First-principles data

r2SCAN meta-GGA run on Nb11Fe (space group Immm) finished: V/N = 17.3 Å^3/atom
DFT (PBEsol) run on BaAu2Ga2 (space group I4/mmm), +2.25% uniaxial strain along [001] finished: V/N = 22.5 Å^3/atom
AM05 run on AgAsO3 (space group C2/m) finished: V/N = 12.5 Å^3/atom [measured: AgAsO3 (Pca21): volume 13.57 Å³/atom (diffraction)]
r2SCAN meta-GGA run on Cu2IrMg (space group No. 123) finished: V/N = 13.3 Å^3/atom
HSE06 hybrid DFT run on W2V (space group No. 139) finished: V/N = 14.8 Å^3/atom
r2SCAN meta-GGA run on Ta4GeSi (space group No. 97) finished: V/N = 16.4 Å^3/atom
HSE06 hybrid DFT run on NiFe3Zr8 (space group No. 89) finished: V/N = 18.6 Å^3/atom
r2SCAN+D3(BJ) run on MoNaLiO4 (space group No. 82) finished: V/N = 15.6 Å^3/atom
LAK run on GePbN2O (space group Cm) finished: V/N = 17.6 Å^3/atom
r2SCAN+D3(BJ)-ATM+SOC run on GaBaSiF (space group No. 129) finished: V/N = 21.4 Å^3/atom
r2SCAN+D3(BJ)-ATM run on zinc metagermanate ilmenite finished: V/N = 9.8 Å^3/atom
PBEsol+D3 run on Cu3K3As2 (space group No. 166) finished: V/N = 22.9 Å^3/atom